DFT-LDA predicts that cubic titanium disulfide in Fm-3m (at 4 GPa) has a calculated band gap of 0.00 eV. Measurements on TiS2 (P-3m1) find a band gap of 0.3 eV (give or take 0.1, an indirect gap, at an unstated temperature, by angle-resolved photoemission, on a nearly stoichiometric sample).
HSEsol gives monoclinic PdN₆H₁₂O₄ in C2/m a calculated band gap of 1.51 eV.
PBE+D3(BJ) predicts that CdI2-type hafnium diselenide has a calculated band gap of 0.24 eV. As measured, HfSe2 (P-3m1) has a band gap of 1.1 eV.
DFT (r2SCAN) gives trigonal GaBiCu₂O₄ in P-3m1 a calculated band gap of 0.99 eV.